DFT results

Within r²SCAN, As1 K1 Ni2 Sn1 (P3m1, #156) is found to have a volume per atom of 22.4 Å3/atom.
In experiments on Be1 F4 Li2 (R-3), the volume is 10.82 Å³/atom (diffraction). Within GGA-PBE, Be1 F4 Li2 (Fd-3m, #227) is found to have a volume per atom of 8.7 Å3/atom.
In the lab, K2 O12 Se4 Zn3 (P21/c) shows a volume of 16.41 Å³/atom (273 K, diffraction). Within r2SCAN+rVV10, K2 O12 Se4 Zn3 (C2/c, #15) is found to have a volume per atom of 15.7 Å3/atom.
Experimentally, Cs2NaFeCl6 (Fm-3m) has a volume of 27.64 Å³/atom (300 K, diffraction). double perovskite Cs2NaFeCl6 (Fm-3m) was studied in r²SCAN, where its volume per atom equals 27.8 Å3/atom.
Within r²SCAN, Be1 Ge1 Sc1 (P6₃/mmc, #194) is found to have a volume per atom of 15.6 Å3/atom.
F6 Li1 Nb1 V1 (P4₂nm, #102) was studied in r²SCAN, where its volume per atom equals 12.2 Å3/atom.
Experiment gives O2 Ti1 (P42/mnm) a volume of 10.39 Å³/atom (300 K, diffraction). Within r2SCAN+U, O2 Ti1 (Fd-3m, #227) (ISPIN = 1) is found to have a volume per atom of 12.3 Å3/atom.
Within r²SCAN, KCu4S3 (P4/mmm) (no spin) is found to have a volume per atom of 17.3 Å3/atom.
In experiments on H1 Li1 O1 (P4/nmm), the volume is 9.08 Å³/atom (diffraction). Within r2SCAN+rVV10, H1 Li1 O1 (P4mm, #99) is found to have a volume per atom of 7.5 Å3/atom.
Al1 Lu1 O3 (Pnma, #62) was studied in HSE, where its volume per atom equals 9.9 Å3/atom.
Within r2SCAN+D4, C1 Cl3 N1 (Pnma, #62) is found to have a volume per atom of 24.3 Å3/atom.
Within r²SCAN, LiMnTe2 (P3121) is found to have a volume per atom of 23.8 Å3/atom.
Within r2SCAN+rVV10, Pd1 S1 Se1 (Cc, #9) is found to have a volume per atom of 21.5 Å3/atom.
Experiment gives CaCrO4 (I41/amd) a volume of 13.89 Å³/atom (diffraction). Within r2SCANh, chromatite (CaCrO₄) is found to have a volume per atom of 13.5 Å3/atom.
Lu2O2(SeO4) (C2/c) was studied in HSE, where its volume per atom equals 11.9 Å3/atom.
Ca2 Cd2 P2 Te1 (R-3m, #166) was studied in r2SCAN+rVV10, where its volume per atom equals 24.7 Å3/atom.